DFT results

gallium(III) arsenide(110), thickness t = 16.3 Å / r2SCAN+D3(BJ)+SOC / E_vac − E_VBM: 5.12 eV [measured: ionisation energy 5.5 eV (zinc blende, single crystal, (110) face, cleaved in UHV)]
NaIO2F2 (space group Cmcm), Cd-for-Na substitution, 1/4 substitution / LAK (remark: doubtful: a missing or small moment may come from starting with too little spin, or none) / calculated largest eigenvalue gap in the neighborhood of the Fermi level: 3.244 eV / calculated E_gap (HOMO-LUMO): 0.000 eV
corundum-type indium(III) oxide (space group R-3c) / rVV10 (remark: doubtful: it includes the strain energy of another functional's geometry) / E_form: -1.71 eV per atom [measured: formation enthalpy -925.92 kJ/mol (α, 298 K)]
In3GaSe4 (space group P3m1), Sn-for-Ga substitution, 1/4 substitution / HSE06 / calculated largest eigenvalue gap in the neighborhood of the Fermi level: 0.406 eV / calculated E_gap (HOMO-LUMO): 0.000 eV
Sc3In2N5 (space group C2/m) / PBEsol / E_form: -1.13 eV per atom
marcasite-type RuP2 (space group Pnnm) / PBEsol / B0: 208 GPa
monoclinic ZrO2 (space group P21/c), (001) surface, 10.6 Å film / r2SCAN (remark: doubtful: the cells may differ in a second way, such as a distortion that only some of them made, so their differences needn't come from the stated change) / surface energy: 1.58 J m⁻² [measured: ZrO2 (monoclinic, P21/c): mean surface energy 1.9 J/m² (surface enthalpy, derived from experimental data)]
TaSiC2 (space group P63mc) / PET-OMat-S (machine-learned potential) / B0: 190 GPa
Cd2HgSe3 (space group P3m1) / Stillinger-Weber (force field) / elastic stiffness constant C44: 23.79 GPa / Poisson's ratio νH in the Hill approximation: 0.286 / polycrystalline longitudinal elastic wave velocity vl: 3.659 km/s / transverse elastic wave velocity in the polycrystal: 2.005 km/s / Debye temperature ΘD from the average sound velocity: 219.6 K
InGaTe2 (space group Pm), Cd-for-In substitution (site 1 of 3), doped with 8.33% cadmium / PBE+D3(BJ) / density of states within about 0.4 eV of the Fermi energy: 0.370 states/eV per atom
Na4SiGeS4O2 (space group Cm) / SevenNet-l3i5 (machine-learned potential) / transverse elastic wave velocity in the polycrystal: 2.435 km/s / Debye temperature ΘD from the average sound velocity: 292.1 K
Ti4VCN4(001) (space group Immm), thickness t = 22.3 Å / PBEsol / WF: 3.40 eV
W5Mo (space group Cmmm) / PET-OMAD-S (machine-learned potential) / volume: 15.6 Å^3/atom
Ga2AlP2As(100) (space group I-4m2), thickness t = 7.8 Å / HSE06@PBE / E_vac − E_VBM: 5.71 eV
SnSiGe2 (space group P-4m2), Sb-for-Ge substitution, doped with 25% antimony / PBEsol / lattice constant c: 5.731 angstrom / ⟨d⟩ from the doped site to its 4 NNs: 2.726 angstrom / ΔV/V (per-atom volumes): 6.527 %
ThPd2Si2, (100) surface slab, ≈10 Å thick, Pd → Mn substitution at the outermost Pd sites / PBEsol / density of states within about 0.2 eV of the Fermi energy: 0.761 states/eV per atom / spin polarization P close to the Fermi level: -10.81 % / largest single-site spin moment (m_max): 2.731 Bohr magnetons
Sn4Se5S3 (space group Cm) / MACE-MPA-0+D3(BJ) (machine-learned potential) / B0: 31 GPa
zirconium titanate(100) (space group I-4m2), thickness t = 7.8 Å / MACE-MPA-0 (machine-learned potential) / surface energy: 0.54 J m⁻²
SrSn4 (space group Cmcm) / LDA / density of states within about 0.4 eV of the Fermi energy: 0.484 states/eV per atom
SrMg2Bi2 (space group P-3m1), (11-20) surface, 9.7 Å film / HSE06@PBE / calculated minimum direct energy gap: 1.173 eV
zinc-blende ZnS(110) (space group F-43m), thickness t = 11.4 Å / r2SCAN+D4 / electron affinity (EA): 3.39 eV [measured: electron affinity 3.8 eV ((110) face, photoemission ionisation energy minus band gap)]
MgCdTe2 (space group P3m1), Sb substituting for Te (next to 3 Cd and 1 Mg), 1 in 18 / r2SCAN / energy of substitution: 2.01 eV
HfSnS2Se2 (space group C2) / r2SCAN / volume: 31.1 Å^3/atom
inverse spinel magnesium gallate (space group Imma), Zn-for-Ga substitution (4-fold site), 1/16 substitution / LDA / total spin magnetic moment of the cell: 0.925 Bohr magnetons / largest single-site spin moment (m_max): 0.156 Bohr magnetons